When hexagonal AuLuGe (P63mc, #186) (+0.5% uniaxial deformation along [0001]) is calculated with PBEsol, the volume is 19.6 Å³/atom. In experiments on unstrained AuLuGe (P63mc), the volume is 19.68 Å³/atom (diffraction).
When PdFe (Pm-3m) is calculated with BLYP (remark: not the ground state), the density of states within about 0.2 eV of the Fermi level is 1.499 states/eV per atom, the mean Fermi velocity is 2.790 10⁵ m/s, the spin polarisation near the Fermi level is -82.79 % and the largest spin moment on one atom is 3.131 μB. In the lab, PdFe (CuAuI type, P4/mmm) shows an ordered moment of 2.85 μB (for Fe).
We ran MACE-MPA-0 (machine-learned potential) on tetragonal TaHfB2 (P4/mmm, #123) and found that its volume is 13.2 Å³/atom.
When monoclinic W2NbTaC4 (P2/m, #10) (-0.5% (100) biaxial strain) is calculated with PET-OMat-S (machine-learned potential), the energy relative to the unstrained cell is 0.918 meV/atom and the mean in-plane stress, positive in tension is -2.659 GPa.
We ran PBE on orthorhombic Cd3Au2Ni3 (Pmmm, #47) (+3.38% [100]/[001] shear strain) and found that its mean distance to the nearest neighbour is 2.722 Å, its shortest distance from Ni to its first shell of neighbours is 2.679 Å and its longest distance from Ni to its first shell of neighbours is 2.959 Å.
We ran r²SCAN+rVV10+SOC on PbCdSeTe (R3m) and found that its formation energy is -0.27 eV/atom.
When Al2SeS (P-6m2) (at 4 GPa) is calculated with PBE0@PBE, the theoretical band gap is 2.25 eV.
We ran SevenNet-l3i5 (machine-learned potential) on cubic NiAl3N (Pm-3m, #221) and found that its shear modulus (Hill average) is 63.68 GPa, its Young's modulus (Hill average) is 175.2 GPa, its elastic constant C11 is 349.4 GPa, its elastic constant C12 is 178.0 GPa, its elastic constant C44 is 52.11 GPa and its Poisson's ratio (Hill average) is 0.376.
When Na3Bi2PS6 (P-3m1) is calculated with PBE, the volume is 22.6 Å³/atom.
We ran SevenNet-0+D3(BJ) (machine-learned potential) on Ce3ZrO8 (C2/c) and found that its formation energy is -3.50 eV/atom.
When monoclinic SiC (silicon carbide) (Cm, #8) is calculated with PET-MAD-S 1.6 (machine-learned potential), the volume is 10.6 Å³/atom. Experiment gives SiC (R3m) a volume of 10.33 Å³/atom (diffraction).
When triclinic WInAl5O12 (P1, #1) (-0.5% (001) biaxial strain) is calculated with PBEsol, the mean electron effective mass is 2.79 m_e.
We ran revTPSS on trigonal Mo3O (P-31c, #163) (remark: doubtful: it includes the strain energy of another functional's geometry) and found that its formation energy is -0.25 eV/atom.
We ran AM05 on CuAlSn (I4mm) (on the lattice of CuInSn) and found that its density of states within about 0.2 eV of the Fermi level is 0.419 states/eV per atom and its mean Fermi velocity is 10.55 10⁵ m/s.
When AlCu (R-3m) is calculated with PBE, the volume is 13.8 Å³/atom. As measured, AlCu (C2/m) has a volume of 14.03 Å³/atom (diffraction).
We ran PBE on α-Ga2O3 (R-3c) (remark: doubtful: it includes the strain energy of another functional's geometry) and found that its formation energy is -1.77 eV/atom. Experiment gives Ga2O3 (β, monoclinic, C2/m) a formation enthalpy of -1089.1 kJ/mol.